Calculated properties

Q: What does optB88-vdW give for Nb2CSe2 (R-3m, No. 166) (R-3m starting geometry)?
A: The mean atomic volume is 17.8 A^3/atom.

Task: estimate the r²SCAN result for alpha-Ti3Au.
Answer: mean atomic volume 16.7 A^3/atom
Experiment gives Ti3Au (Pm-3m) a volume of 17.83 Å³/atom (diffraction).

Task: estimate the SG4 result for KNbSe2 (P63/mmc).
Answer: mean atomic volume 22.1 A^3/atom
As measured, it has a volume of 22.34 Å³/atom (diffraction).

Q: What does r²SCAN give for TaWIr3Co3 (Amm2)?
A: The mean atomic volume is 13.4 A^3/atom.